Calculated properties

## RhPSe (P2_13)
HSE06 results
computed bandgap: 1.85 eV

## BaZn2P2 (Pnma)
HSE06 results
computed bandgap: 0.90 eV

## tetragonal ZrO2
HSE06 results
computed bandgap: 5.71 eV
experiment: band gap 5.8 eV (tetragonal)

## LiZr2Te3 (R3m)
HSE06 results
computed bandgap: 0.00 eV

## RbPb2F5 (Immm)
HSE06 results
computed bandgap: 5.13 eV

## CsSnIBr2 (P4/mbm)
G0W0 with spin-orbit coupling results
computed bandgap: 1.31 eV
experiment: CsSnIBr2 (alloy, Pm-3m): band gap 1.62 eV (diffuse reflectance)

## Al2Ba2GeSi (P-6m2)
r²SCAN results
computed bandgap: 0.00 eV

## Y4PbGe3O14 (R-3m)
DD-r2SCANH with spin-orbit coupling results
computed bandgap: 4.77 eV